Computed values

At the GGA-PBE level, TiSi (titanium silicide) (Cmmm) (-3% strain along [001], no Poisson relaxation) shows a calculated band gap of 0.0 eV. Experiment gives unstrained TiSi (Pnma) a band gap of 0 eV (metallic, no gap).
At the MACE-MPA-0 (machine-learned potential) level, GeBiSbS4 (R3m) (remark: doubtful: it includes the strain energy of another functional's geometry) shows a formation energy from the elements of -0.2 eV per atom.
According to GGA-PBEsol, Na3As (sodium arsenide) (Fm-3m) has a volume of 22 Å³ per atom. Experimentally, Na3As (P63/mmc) has a volume of 25.17 Å³/atom (diffraction).
At the SevenNet-0 (machine-learned potential) level, WSO6 (P4mm) (remark: without LO-TO splitting) shows a highest phonon wavenumber at q = 0 (without LO–TO splitting) of 1240 cm^-1.
According to r2SCAN+D3(BJ), Ge2SiC (P-6m2) (at 1 GPa) has a relative volume change of -6.031 %.
According to GGA-PBEsol, VPtTe4 (vanadium platinum telluride) (P2/m) (P = 6 GPa) has a volume of 23 Å³ per atom.
At the PBE+D3(BJ) level, ordered In0.2Ga0.6Al0.2Sb (Imm2) ((001) biaxial strain, ε = +2.4%) shows a calculated band gap of 0.0 eV.
According to GGA-PBE, a 2D sheet of InSbTe3 (uniaxially strained by +1% along a shortest lattice vector) has an E_strain of 0.046 meV atom⁻¹ and a uniaxial stress (tension positive) of 0.174 N/m.